Calculated properties

Compound & Space group & System & Functional & Remark & Result & experimental value \\
\hline
Zn$_3$Mn & Pm$\bar{3}$m & - & r²SCAN & not the ground state & near-Fermi-level density of states (DOS, window half-width ≈ 0.2 eV) 0.474 states/eV per atom; average Fermi velocity 6.676 10⁵ m/s; spin polarization P close to the Fermi level -44.52 %; largest atomic spin magnetic moment 3.566 μB & Zn3Mn (α): ordered moment = 2.5 μB (for Mn, neutron diffraction) \\
bcc Fe & Im$\bar{3}$m & - & GGA-PBEsol & - & near-Fermi-level density of states (DOS, window half-width ≈ 0.2 eV) 0.940 states/eV per atom; average Fermi velocity 4.131 10⁵ m/s; spin polarization P close to the Fermi level 46.57 %; Voigt–Reuss–Hill shear modulus 105.2 GPa; VRH-averaged elastic modulus E 273.8 GPa; C$_{11}$ 329.8 GPa & shear modulus = 84 GPa (α, bcc), Young's modulus = 205 GPa (polycrystal, mean of compiled measurements), C11 = 226 GPa (α, 298 K) \\
PbGeSi$_6$ & P3m1 & - & GFN1-xTB (tight binding) & - & near-Fermi-level density of states (DOS, window half-width ≈ 0.2 eV) 0.220 states/eV per atom; Voigt–Reuss–Hill shear modulus 25.96 GPa; VRH-averaged elastic modulus E 68.70 GPa; C$_{11}$ 99.00 GPa; C$_{12}$ 48.03 GPa; C$_{13}$ 41.12 GPa & - \\
GaAl$_2$ & P$\bar{3}$m1 & - & GGA-PBE & - & near-Fermi-level density of states (DOS, window half-width ≈ 0.2 eV) 0.387 states/eV per atom; average Fermi velocity 14.38 10⁵ m/s & - \\
β-Ti & - & - & r²SCAN & - & near-Fermi-level density of states (DOS, window half-width ≈ 0.2 eV) 2.090 states/eV per atom; average Fermi velocity 3.158 10⁵ m/s & - \\
Co$_2$Ni & Cm & - & GGA-PBEsol & - & near-Fermi-level density of states (DOS, window half-width ≈ 0.2 eV) 0.939 states/eV per atom; spin polarization P close to the Fermi level -68.35 %; largest atomic spin magnetic moment 1.622 μB & - \\
Pt4Si3Ge & Pm & +3% biaxial strain in the (001) plane, other dimensions held & GGA-PBE & - & near-Fermi-level density of states (DOS, window half-width ≈ 0.2 eV) 0.273 states/eV per atom; strain energy 28.06 meV atom⁻¹; avg. in-plane stress (+ = tension) 8.790 GPa & - \\
NiAuCo$_2$In$_2$ & P3m1 & - & WC & - & near-Fermi-level density of states (DOS, window half-width ≈ 0.2 eV) 0.880 states/eV per atom; spin polarization P close to the Fermi level -45.44 %; largest atomic spin magnetic moment 0.979 μB & - \\
MoReTe$_4$ & - & free-standing 2D crystal, ε$_{xx}$ = +2.4%, other strain components zero, x ∥ shortest lattice vector & LDA & - & near-Fermi-level density of states (DOS, window half-width ≈ 0.2 eV) 0.384 states/eV per atom & - \\
Au$_2$MnBa & P4/mmm & - & GGA-PBE & - & near-Fermi-level density of states (DOS, window half-width ≈ 0.2 eV) 0.659 states/eV per atom; average Fermi velocity 4.830 10⁵ m/s; spin polarization P close to the Fermi level -42.97 %; largest atomic spin magnetic moment 3.872 μB & - \\
W2CGe & R-3m & - & GGA-PBEsol & - & near-Fermi-level density of states (DOS, window half-width ≈ 0.2 eV) 0.660 states/eV per atom; average Fermi velocity 4.249 10⁵ m/s & - \\
TiCoNiAl & P4mm & - & GGA-PBEsol & - & near-Fermi-level density of states (DOS, window half-width ≈ 0.2 eV) 0.931 states/eV per atom; average Fermi velocity 2.673 10⁵ m/s; directionally averaged bare plasma frequency 4.303 eV; ħω_p,ab 3.939 eV; Drude ħω_p (c-axis component) 4.951 eV; mean ρ$_0$ × λ over crystal directions 8.763 10⁻¹⁶ Ω m² & - \\
Ru$_7$Pt$_3$ & Amm2 & uniaxially strained by -2.4% along [001] & LDA & - & near-Fermi-level density of states (DOS, window half-width ≈ 0.2 eV) 1.008 states/eV per atom & - \\
PdNi$_2$ZnSb$_4$ & P2/m & +3% biaxial (100) strain at constant perpendicular cell length & GGA-PBE & - & near-Fermi-level density of states (DOS, window half-width ≈ 0.2 eV) 0.440 states/eV per atom; strain energy 21.49 meV atom⁻¹; avg. in-plane stress (+ = tension) 5.426 GPa & - \\
SiPb & I$\bar{4}$m2 & keeping the SiSn lattice & r²SCAN & - & near-Fermi-level density of states (DOS, window half-width ≈ 0.2 eV) 0.380 states/eV per atom; average Fermi velocity 13.31 10⁵ m/s & - \\
ordered CdS$_{0.5}$Se$_{0.5}$ & P4/mmm & - & GGA-PBE & - & near-Fermi-level density of states (DOS, window half-width ≈ 0.2 eV) 0.102 states/eV per atom & - \\
NbWMo$_5$ & Fmm2 & uniaxially strained by -1.6% along [001] & GGA-PBE & - & near-Fermi-level density of states (DOS, window half-width ≈ 0.2 eV) 0.527 states/eV per atom & - \\
TiCo$_2$Ta & P4/mmm & - & rSCAN & not the ground state & near-Fermi-level density of states (DOS, window half-width ≈ 0.2 eV) 0.813 states/eV per atom; average Fermi velocity 2.828 10⁵ m/s; spin polarization P close to the Fermi level 77.78 %; largest atomic spin magnetic moment 1.467 μB & - \\
1T-PtSe$_2$ & - & keeping the PtS$_2$ lattice & LDA & doubtful: it relaxed to a cell whose proportions differ from the given one's by over 8% & near-Fermi-level density of states (DOS, window half-width ≈ 0.2 eV) 0.281 states/eV per atom; average Fermi velocity 5.335 10⁵ m/s & - \\
IrCu3 & Pmm2 & on the lattice of IrCo3 & BLYP & - & near-Fermi-level density of states (DOS, window half-width ≈ 0.2 eV) 0.732 states/eV per atom; average Fermi velocity 3.708 10⁵ m/s & - \\
In$_2$Cu & P4/mmm & under an applied pressure of 20 GPa & GGA-PBEsol & - & near-Fermi-level density of states (DOS, window half-width ≈ 0.2 eV) 0.283 states/eV per atom; H − H(Fm$\bar{3}$m) 118.0 meV atom⁻¹ & - \\
MgPt & P2$_1$3 & - & GGA-PBEsol & - & near-Fermi-level density of states (DOS, window half-width ≈ 0.2 eV) 0.403 states/eV per atom & - \\
EuFe$_2$PAs & I4mm & uniaxially strained by -2.4% along [100] & r2SCAN+rVV10 & doubtful & near-Fermi-level density of states (DOS, window half-width ≈ 0.2 eV) 0.853 states/eV per atom; spin polarization P close to the Fermi level 21.19 % & - \\
MgReSbBi & I4/mmm & on the lattice of LiReSbBi & GGA-PBEsol & doubtful & near-Fermi-level density of states (DOS, window half-width ≈ 0.2 eV) 0.789 states/eV per atom & - \\